DFT results

Mo₄STe₇ (space group No. 156) (biaxially strained by -1.2% in the (0001) plane) was studied in rev-vdW-DF2 (remark: doubtful: the gap is so narrow that the bands may be crossed or inverted), where its computed smallest valence-to-conduction band gap at the same k-point equals 0.264 eV.
WCu (space group No. 123) ((001) biaxial strain, ε∥ = -3%, ε⊥ = 0) was studied in PBEsol, where its average nearest-neighbor distance ⟨dNN⟩ equals 2.540 Å, its shortest Cu–X distance (X in the first shell) equals 2.540 Å and its maximum distance from Cu to its first-shell neighbors equals 2.675 Å.
Within MACE-MPA-0 (machine-learned potential), Co4Ag5Sn3 (space group P3m1) is found to have a min. optical phonon freq. at Γ (imag. as negative) of 32.91 1/cm.
InCu2AuSn2 (space group I4mm) was studied in WC, where its density of states within about 0.2 eV of the Fermi energy equals 0.382 states/eV per atom.
Within LDA, NiZnN₂Cl₂ (space group No. 38) (remark: doubtful: it includes the strain energy of another functional's geometry) is found to have an E_f of 0.06 eV atom⁻¹.
Within PET-OMAD-S (machine-learned potential), Mg₇SeTe₆ (space group No. 166) is found to have a stiffness matrix element C44 of 35.12 GPa, a ν (Hill average) of 0.243, a speed of sound (longitudinal, polycrystalline) of 4.340 km/s, a polycrystalline transverse sound velocity of 2.528 km/s and a Debye temperature ΘD from the average sound velocity of 285.9 K.
A sheet of SnSSe was studied in PBEsol, where its average electron effective mass equals 0.33 m_0.
Within PET-MAD-S 1.6 (machine-learned potential), 2H-LiNbS₂ (space group No. 194) is found to have a cell volume per atom of 15.9 Å^3/atom. Experimentally, it has a volume of 15.49 Å³/atom (diffraction).
Within PET-OMat-S (machine-learned potential), Si₂CGe (space group No. 156) is found to have a min. optical phonon freq. at Γ (imag. as negative) of 133.7 1/cm.
CsLuS₂O₈ (space group No. 12) (biaxially strained by +1% in the (100) plane) was studied in r2SCAN (remark: doubtful), where its harmonic average of the effective mass of holes over crystal directions equals 3.760 m_0.
Within PBE+D3(BJ), WMoTe₄ (space group No. 11) (+1.2% strain applied along the [100] axis) is found to have a maximum distance from Te to its first-shell neighbors of 2.832 Å and a mean ε_trans of -0.398 %.
Ga₂O₃ (space group No. 167) (with the lattice vectors of Sc₂O₃) was studied in PBE (remark: without LO-TO splitting), where its ω_max(Γ) equals 487 1/cm. Measurements on unstrained Ga2O3 (β, C2/m) find a highest zone-centre phonon of 766.7 cm⁻¹ (298 K, Ag(10), highest Raman-active mode).
Within PBEsol, WCo₃ (space group No. 47) (ferromagnetic (110) planes stacked antiferromagnetically) is found to have a density of 13.15 g/cm^3 and an average nearest-neighbor distance ⟨dNN⟩ of 2.427 Å.
Al₄P₂AsSb (space group No. 8) (+3% strain applied along the [010] axis) was studied in PBE+D3, where its harmonic average of the effective mass of holes over crystal directions equals 0.241 m_0.
Within PBE, TaNbC (space group No. 164) ((11-20) biaxial strain, ε∥ = +1.5%, ε⊥ = 0) is found to have an energy relative to the unstrained structure of 10.89 meV atom⁻¹ and a ⟨σ∥⟩ (tension positive) of 7.903 GPa.
CsLiNb₂O₆ (space group No. 146) was studied in MACE-MPA-0+D3(BJ) (machine-learned potential) (remark: without LO-TO splitting), where its ω_max(Γ) equals 767 1/cm.
Within PBE, HfSi5N8 (space group I-4) is found to have a computed E_gap of 3.36 eV.
Within MACE-MPA-0 (machine-learned potential), Cu₂GaAlO₄ (space group No. 164) (biaxially strained by +2.4% in the (10-10) plane) is found to have a cell volume per atom of 11.2 Å^3/atom.
α-TiNBr (biaxially strained by -1.5% in the (001) plane) was studied in LDA+U, where its average electron effective mass equals 0.46 m_0.
Within vdW-DF, a sheet of MoSeTe is found to have an average in-plane Young's modulus of the sheet of 81.23 N/m.
ZrTi₂ (space group No. 191) was studied in PBE, where its min. optical phonon freq. at Γ (imag. as negative) equals 105.9 1/cm.
Nb₃CrN₄ (space group No. 12) was studied in PBE (remark: not the ground state), where its magnetic moment per atom equals 0.31 μB/atom.
CsCl-type RbBr was studied in r2SCANh, where its computed smallest valence-to-conduction band gap at the same k-point equals 5.778 eV. Experimentally, RbBr (Fm-3m) has an optical gap of 6.6 eV (lowest absorption peak).
Within GW (G0W0@PBE), RbAsF₆ (space group No. 148) (-2.4% strain applied along the [0001] axis) is found to have a computed E_gap of 10.12 eV.